Computed values

formula & space group & system & observed & method & remark & calculated VBM–CBM gap [eV] \\
\hline
CaScNi2As2 & P-3m1 & - & - & HSE06 hybrid DFT & - & 0.00 \\
Sr3Se2Te & P-3m1 & on the lattice of Ba3Se2Te & - & DFT (PBEsol) & - & 1.91 \\
SnCdSe$_{2}$ & P6$_{3}$mc & on the lattice of SnZnSe2 & - & DFT-LDA & doubtful: the gap is so narrow that the bands may be crossed or inverted & 0.02 \\
cubic double perovskite barium magnesium tungstate & - & - & - & HSE06 hybrid DFT & - & 4.37 \\
SrNiAlGe2 & I4mm & - & - & PBEsol+DMFT & - & 0.00 \\
NaHf$_{2}$N$_{3}$ & P-3m1 & +1% biaxial strain in the (0001) plane, other dimensions held & - & M06 & - & 3.82 \\
SrSiAs$_{2}$ & I-42d & - & - & PBE0 & - & 2.08 \\
8H-zinc sulfide & - & +0.8% biaxial strain in the (11-20) plane & unstrained ZnS (8H, P63mc): band gap 3.83 eV & HSE06 hybrid DFT & - & 3.31 \\
Sr$_{3}$Lu$_{2}$Ag$_{2}$O$_{5}$Se$_{2}$ & I4/mmm & on the lattice of Sr3Sc2Ag2O5Se2 & - & DD-RSH-CAM & - & 3.02 \\
Ca3NSb & Pm-3m & at 3 GPa & - & HSE06@PBE & - & 1.25 \\
tin monoxide & Pmn2$_{1}$ & +2.4% shear strain between [100] and [001] & unstrained SnO (P4/nmm): band gap 0.7 eV & DD-RSH-CAM & - & 2.37 \\
MgZnO$_{2}$ & C2/m & at 5 GPa & Mg0.5Zn0.5O (alloy): band gap 4.5 eV (film) & HSE06 hybrid DFT & - & 4.21 \\
Sr$_{2}$PCl & R-3m & - & - & DFT (PBEsol) & - & 1.32 \\
Al$_{2}$GaPO$_{7}$ & Cm & - & - & BLYP & - & 4.82 \\
Rb$_{2}$SeF$_{4}$Br$_{2}$ & I4/mmm & - & - & vdW-DF3-opt2 & - & 1.98 \\
Cr$_{3}$Co$_{4}$Zn & R-3m & - & - & HSE06 hybrid DFT & doubtful: the cell isn't fully relaxed & 0.00 \\